Simulation summary

## LiRbS2Zn (I-4m2)
TASK results
theoretical energy band gap: 4.35 eV

## P2SbSeY4 (P2/m), same cell size and shape as Y4AsP2Se
r2SCAN+D3(BJ) results
theoretical energy band gap: 0.00 eV

## Sn2TeSe6 (C2/m)
HSEsol results
theoretical energy band gap: 0.54 eV

## Ba2CdIn (Fm-3m)
HSE06 results
theoretical energy band gap: 0.00 eV

## Al3P2Sb (I-4m2), under uniaxial strain of +2% in the [001] direction
PBEsol results
theoretical energy band gap: 0.75 eV

## AgPd3 (Pm-3m), -2.25% (001) biaxial strain, out-of-plane dimension fixed
MN12-SX results
theoretical energy band gap: 0.00 eV

## TaNO (C2/m), +1.2% biaxial strain in the (100) plane
HSE06 results
theoretical energy band gap: 3.19 eV
lab value: unstrained TaNO (C2/m): optical gap 2.15 eV (roughly, at an unstated temperature)

## orthorhombic LaO3Sc, under uniaxial strain of -1.2% in the [010] direction
HSE06 results
theoretical energy band gap: 5.81 eV
lab value: unstrained LaO3Sc (Pnma): band gap 6.0 eV (onset of optical conductivity)

## As2BeSi (I-42d), same cell size and shape as BeSiP2
GW (G₀W₀@r2SCAN) results
theoretical energy band gap: 1.31 eV

## Bi2O8SbV (I-4)
DD-r2SCANH results
theoretical energy band gap: 3.91 eV

## AsOF (Pna21), +3% uniaxial strain along [001], other dimensions held
r2SCAN50 results
theoretical energy band gap: 8.34 eV

## TeO2 (P42/mbc)
DD-r2SCANH results
theoretical energy band gap: 5.64 eV
lab value: TeO2 (α, P41212): optical gap 3.75 eV